DFT results

| compound | symmetry | system | method | remark | result | experiment |
|---|---|---|---|---|---|---|
| cesium potassium indium iodide Cs2KInI6 | Fm-3m, no. 225 | -2.4% biaxial strain in the (001) plane | PBEsol | - | mean electron effective mass 0.30 electron masses | - |
| Na6CO | P-6m2, no. 187 | - | PBE | - | density 1.866 g/cm³; mean distance to the nearest neighbour 2.542 Å; lattice constant a 4.639 Å; lattice constant c 7.925 Å; mean distance from the O site to its 11 nearest neighbours 2.862 Å | - |
| Ti2N2O | Cmc21 | +1.5% uniaxial strain along [100] | LDA | - | volume 16 Å³ per atom | - |
| GeSi5C5Sn | R3, no. 146 | - | LDA (VWN) | - | theoretical smallest direct gap 2.106 eV | - |
| RuIr intermetallic | P-6m2, no. 187 | - | PBE | - | density of states within about 0.2 eV of the Fermi level 0.925 states/eV per atom; mean Fermi velocity 5.345 10⁵ m/s | - |
| NiFe intermetallic | Fd-3m, no. 227 | - | RPBE | - | density of states within about 0.4 eV of the Fermi level 0.973 states/eV per atom; spin polarisation near the Fermi level -57.63 %; largest spin moment on one atom 2.605 μB | Fe0.5Ni0.5 (alloy, Fm-3m): ordered moment = 2.54 μB (single crystal, for Fe, 300 K, disordered, neutron scattering) |
| Ga4SeS3 | P3m1, no. 156 | +3.6% biaxial strain in the (0001) plane, other dimensions held | PBE+D3(BJ) | - | hole mass (harmonic mean over directions) 0.310 m_e; mean in-plane stress, positive in tension 4.068 GPa | - |
| gallium aluminum arsenide GaAlAs2 | P3m1, no. 156 | +4.5% biaxial strain in the (0001) plane, other dimensions held | PBEsol | - | mean distance to the nearest neighbour 2.508 Å; shortest distance from As to its first shell of neighbours 2.504 Å; longest distance from As to its first shell of neighbours 2.550 Å | - |
| copper indium gallium oxide Cu2InGaO4 | P-3m1, no. 164 | - | GW (G₀W₀@PBEsol) | - | theoretical smallest direct gap 2.011 eV | - |
| Zn7S4Se3 | R3m | R3m order with 43% unlike pairs | PBEsol | - | formation energy -0.7 eV per atom | - |
| rocksalt sodium iodide | - | - | PBEsol | - | mean electron effective mass 0.26 electron masses | - |
| VSeO4 | P2_1/c, no. 14 | spins ferromagnetic | r2SCAN | - | formation energy -1.7 eV per atom | - |
| yttrium gallium indium nitride Y2GaInN4 | I-4m2, no. 119 | on the lattice of Y2ScInN4 | PBE | - | theoretical band gap 0.9 eV | - |
| sillimanite (Al2SiO5) | Pnma | +1.5% biaxial strain in the (100) plane | SevenNet-0 (machine-learned potential) | - | energy relative to the unstrained cell 4.269 meV/atom; mean in-plane stress, positive in tension 4.217 GPa | - |
| YTaO4 | P21 | +2% biaxial strain in the (001) plane | HSE06@PBE | - | theoretical smallest direct gap 5.075 eV | unstrained YTaO4 (C2/c): optical gap = 5.0 eV (single crystal, absorption edge from Tauc plots of polarized transmittance) |
| ruthenium titanium sulfide RuTiS4 | Cmmm, no. 65 | - | PBEsol | - | formation energy -0.8 eV per atom | - |
| potassium nickel oxide KNiO2 | I-42d, no. 122 | - | LDA | doubtful: it includes the strain energy of another functional's geometry | formation energy -1.2 eV per atom | - |
| dicesium sulfide | P6_3/mmc, no. 194 | - | LDA | - | volume 34 Å³ per atom | Cs2S (Pnma): volume = 39.93 Å³/atom (diffraction) |
| FeCo2Ni intermetallic | P-6m2, no. 187 | - | r2SCAN | - | density of states within about 0.2 eV of the Fermi level 0.783 states/eV per atom; mean Fermi velocity 3.429 10⁵ m/s; spin polarisation near the Fermi level -67.44 %; largest spin moment on one atom 2.724 μB | - |
| lithium hafnium oxide Li8HfO6 | R-3, no. 148 | - | HSE06@PBE | - | theoretical band gap 7.4 eV | - |
| MnGeO4 | Cmmm | - | PBE | - | lattice constant a 6.305 Å; lattice constant b 6.347 Å; lattice constant c 2.892 Å; density 5.497 g/cm³; mean distance to the nearest neighbour 1.892 Å; shortest distance from Ge to its first shell of neighbours 1.892 Å | - |
| gallium aluminum phosphide GaAl4P5 | Imm2, no. 44 | at 1 GPa | PET-OMAD-S (machine-learned potential) | - | volume 20 Å³ per atom | - |
| B2 ruthenium monoaluminide | - | - | SevenNet-l3i5 (machine-learned potential) | - | bulk modulus 208 GPa | bulk modulus = 208 GPa |
| In8P3As5 | Pm | +2% biaxial strain in the (001) plane | PET-OMat-S+D3(BJ) (machine-learned potential) | - | energy relative to the unstrained cell 7.930 meV/atom; mean in-plane stress, positive in tension 2.256 GPa | - |
| osmium monosilicide | P2_13, no. 198 | on the lattice of FeSi | HSE06 | doubtful: the step to a band edge, which was taken from another method's bands, may not hold here | theoretical smallest direct gap 0.684 eV | unstrained OsSi (cubic FeSi type, P213): band gap = 0.34 eV (300 K) |
| AgCu2Sn | Pm | - | PBE+D3(BJ) | - | volume 16 Å³ per atom | - |
| Si2GeSn | P3m1 | +2.25% uniaxial strain along [11-20] | r2SCAN | - | energy relative to the unstrained cell 4.557 meV/atom; uniaxial stress, positive in tension 2.713 GPa | - |
| zirconium titanium silicide ZrTi3Si4 | Pmmm, no. 47 | - | LDA | doubtful: it includes the strain energy of another functional's geometry | formation energy -0.6 eV per atom | - |
| TiBiSc2O6 | R3 | - | HSEsol | - | largest spin moment on one atom 0.505 μB | - |
| TiV intermetallic | Cmmm, no. 65 | on the lattice of TiNb | LDA | - | density of states at the Fermi level 2.344 states/eV per atom; mean Fermi velocity 2.662 10⁵ m/s; largest spin moment on one atom 0.000 μB | - |
| NbSiC2 | P6_3mc, no. 186 | - | PBE | - | formation energy 0.1 eV per atom | - |
| lanthanum rhodium arsenide LaRh2As2 | P4/nmm, no. 129 | -0.75% biaxial strain in the (001) plane | PW91 | - | density of states within about 0.2 eV of the Fermi level 0.646 states/eV per atom | - |